Computed values

[DFT (LDA)] IrSiGe in No. 31: average volume per atom = 16.0 Å3/atom
[MACE-MPA-0 (machine-learned potential)] KNa2H3 in Immm: average volume per atom = 17.0 Å3/atom
[MS2] ZnTiGa2 in No. 123: average volume per atom = 14.7 Å3/atom
[DFT-r2SCAN] cubic perovskite BaNbO3: average volume per atom = 13.8 Å3/atom; vs experiment: volume 13.18 Å³/atom (diffraction)
[DFT-PBEsol] AsPO4 in Cmcm: average volume per atom = 12.8 Å3/atom; vs experiment: AsPO4 (Pnma): volume 12.71 Å³/atom (diffraction)
[DFT-r2SCAN] CsBrF2 in No. 58, at 4 GPa: average volume per atom = 21.8 Å3/atom
[DFT-HSE06] silver carbonate (Ag2CO3) in No. 11, at 2.5 GPa: average volume per atom = 12.6 Å3/atom; vs experiment: Ag2CO3 (P21/m) at ambient pressure: volume 12.57 Å³/atom (diffraction)
[SevenNet-0 (machine-learned potential)] Al4N2PSb in No. 6, +1.5% uniaxial strain along [001]: average volume per atom = 16.6 Å3/atom
[DFT (LDA)] ReMoS3Te in No. 156, at 1.5 GPa: average volume per atom = 17.7 Å3/atom
[DFT-PBEsol] Cd3Pt2Au in P4/mmm: average volume per atom = 17.1 Å3/atom
[DFT-PBEsol] NiCu2 in No. 63: average volume per atom = 11.0 Å3/atom
[rVV10] TiTaCo2Si2 in No. 38: average volume per atom = 13.4 Å3/atom
[r2SCAN+D3(BJ)] carbonyl sulfide (COS) in No. 160: average volume per atom = 20.8 Å3/atom
[PET-MAD-S 1.6 (machine-learned potential)] Mg3AgZn2 in No. 123: average volume per atom = 17.4 Å3/atom
[HSE06+D3(BJ)] 1T-platinum disulfide, at 1.5 GPa: average volume per atom = 16.3 Å3/atom; vs experiment: PtS2 (P-3m1) at ambient pressure: volume 18.26 Å³/atom (diffraction)
[DFT-r2SCAN] Cd2ZnSe3 in No. 156: average volume per atom = 26.7 Å3/atom